DFT results

Compound	Space group	Case	experimental value	Theory	Remark	Result
tetragonal ZrTe<sub>4</sub>	P4/mcc, no. 124	-	-	Boltzmann equation in r²SCAN	-	Wigner coherence term as a fraction of the total lattice thermal conductivity at 300 K (r2SCAN, Boltzmann transport) 2.01 %; average relative linewidth ⟨Γ/ω⟩ at 300 K from the r2SCAN phonon Boltzmann equation 1.43 %
orthorhombic BaZn<sub>2</sub>O<sub>3</sub>	Immm, no. 71	-	-	a fit to the RPA's screening (on r²SCAN's bands)	-	inverse range of the dielectric screening 1.43 Å⁻¹
tetragonal silver gallium sulfide (AgGaS<sub>2</sub>)	I-42d, no. 122	temperature: 300	thermal conductivity 1.5 W/(m K) (in the basal plane, 300 K), thermal conductivity 1.4 W/(m K) (along c, 300 K)	Boltzmann equation in PET-MAD, on a structure that the potential relaxed and DFT didn't	-	wave-like tunneling fraction of κ<sub>L</sub> at 300 K from the Boltzmann transport equation with a machine learning potential 14.00 %; proportion of heat-carrying phonon scattering due to 4-phonon interactions at 300 K (Peierls-Boltzmann equation, machine-learning force field) 30.8 %; phonon mean free path at 50% cumulative lattice thermal conductivity at 300 K (BTE, machine-learning potential) 8.8 nm; BTE-calculated a-axis lattice thermal conductivity κ<sub>L</sub> at T = 300 K using a machine learning potential (MLP) 0.90 W/(m·K); bb component of the lattice thermal conductivity tensor at 300 K (BTE with MLIP force constants) 0.90 W/(m·K); c-axis lattice thermal conductivity at 300 K from the Boltzmann transport equation with a machine-learned potential 0.87 W/(m·K)
orthorhombic CaMg<sub>4</sub>Ir	Pmma, no. 51	-	-	DFT-r2SCAN	-	calculated VBM–CBM gap 0.00 eV
ZnInAsSe	Pmn21	temperature: 300	-	DFT-r2SCAN	-	lattice thermal conductivity along the most conductive direction at 300 K (BTE, r2SCAN) 10.33 W/(m·K); directionally averaged lattice thermal conductivity κ<sub>l</sub> at 300 K for a monoisotopic composition (Peierls–Boltzmann equation, r2SCAN) 10.06 W/(m·K); four-phonon contribution to the total scattering rate of heat-carrying phonons at 300 K (BTE, r2SCAN) 12.5 %; cutoff MFP giving half of the total lattice thermal conductivity at 300 K by the BTE with the r2SCAN meta-GGA 153.6 nm; BTE-calculated LTC along the a axis at 300 K using r2SCAN 10.14 W/(m·K); BTE-calculated b-direction phonon thermal conductivity κ<sub>ph</sub> at 300 K in r2SCAN 10.33 W/(m·K)
orthorhombic YNb<sub>3</sub>O<sub>9</sub>	Pmc2<sub>1</sub>, no. 26	-	-	DFT-r2SCAN	-	calculated density 4.97 g/cc; energy above the lowest-energy combination of other phases 61 meV per atom; cohesive energy 6.86 eV atom⁻¹
CdIn2GeN4	I-42m	wavelength: 850, thickness: 1200, diameter: 5, bias: 3.4, gap: HSE06, bands: hse06, hole mobility: 7	-	AMSET (on HSE06's bands)	with an input set by hand	electron mobility in the photodiode 1818.5 cm² V⁻¹ s⁻¹
rhombohedral BiSb<sub>3</sub>Te<sub>6</sub>	R3m, no. 160	-	-	AMSET without the carriers' screening of phonons (r²SCAN's bands fitted to HSE06's, with spin-orbit coupling)	-	Fröhlich scattering fraction for electrons in the impurity-free crystal at 600 K 87 %; thermoelectric power factor (PF) anisotropy ratio, best/worst axis, with electron doping optimised for the best axis (AMSET, T = 600 K) 8.7; n-type PF_max at 600 K (AMSET, best axis) 29.5 μW/(cm K²); electrical conductivity σ calculated with AMSET for 10¹⁹ cm⁻³ electron doping at 600 K 351 S/cm; electron mobility at n = 10¹⁹ cm⁻³ and 600 K (AMSET) 105 cm² V⁻¹ s⁻¹